## WTi₃Se₅TeS₂ (space group P3m1)
rVV10 results
crystal density: 5.652 g cm⁻³
mean nearest-neighbour (NN) spacing: 2.563 angstrom
lattice parameter a: 3.465 angstrom
lattice parameter c: 25.83 angstrom
average distance from Te to its 3 nearest neighbors: 2.834 angstrom
average distance from S to its 3 nearest neighbors: 2.448 angstrom

## (0 1 0)-oriented InGaAlN₃ surface (space group Cm), 14.7 Å film
HSE06@PBE results
ionisation energy: 6.1 eV

## (1 1 0)-oriented BeZnSe₂ surface (space group I4̄2d), 7.8 Å film
PBEsol+D3(BJ) results
ionisation energy: 5.9 eV

## (1 1 0)-oriented zinc-blende gallium phosphide surface, 9.6 Å film
DFT (r2SCAN) results
ionisation energy: 5.6 eV
expt.: ionisation energy 5.95 eV ((110) face)

## TiPN₃ (space group Amm2), neutral Va_N center (next to 1 P), 30-atom cell
DFT-PBEsol results
largest host-atom relaxation distance: 0.341 angstrom

## NbWCr₂N₂ (space group P4mm)
DFT-PBE results
lattice parameter a: 2.999 angstrom
lattice parameter c: 7.327 angstrom
crystal density: 10.30 g cm⁻³
mean nearest-neighbour (NN) spacing: 2.064 angstrom
shortest nearest-neighbor distance: 1.988 angstrom

## Nb₅VAs₂ (space group P4̄m2)
DFT-PBEsol results
crystal density: 8.701 g cm⁻³
mean nearest-neighbour (NN) spacing: 2.574 angstrom
lattice parameter a: 5.047 angstrom
lattice parameter c: 4.986 angstrom
average distance from V to its 14 nearest neighbors: 2.919 angstrom
average distance from Nb to its 14 nearest neighbors: 2.921 angstrom

## Cs2AgInBrCl5 (space group I4mm)
DFT-PBEsol results
volume: 29 Å^3/atom

## ordered Si₀.₅Ge₂.₅P₄ (space group Pm)
DFT-PBE results
average distance from Si to its 4 nearest neighbors: 2.294 angstrom
average distance from Ge to its 4 nearest neighbors: 2.380 angstrom

## SnGe3 (space group R3m), (11-20) surface, 4.2 Å film, hydrogen-capped
DFT-PBEsol results
EA: 3.3 eV

## α-zirconium
DFT-PBEsol results
volume: 22 Å^3/atom
expt.: volume 23.28 Å³/atom (diffraction)

## AlSb, (110) film, about 8 Å thick
DFT-PBEsol results
calculated E_gap: 0.0 eV

## CdPbSeTe (space group P3m1), (11-20) surface, 4.6 Å film
LAK results
EA: 3.1 eV

## TiSi3C4 (space group P3m1), P substituting for C (site 4 of 4), 1 in 16
DFT-PBE results
calculated maximum gap around the Fermi energy: 1.082 eV
calculated energy of the lowest unoccupied state relative to the highest occupied state: 0.000 eV

## CaHgOS (space group P6₃mc), F_O center, under +1.6% of biaxial strain in the (0001) plane (on the ordered crystal's own axes), 25% F
DFT (r2SCAN) results
remark: doubtful: the moment doesn't fit the electron count, so bands are partly filled on this k-mesh
calculated energy of the lowest unoccupied state relative to the highest occupied state: 0.000 eV

## MoSiC₂ (space group P6₃mc), neutral Cᵢ center, 32-atom cell
DFT-PBEsol results
largest host-atom relaxation distance: 0.689 angstrom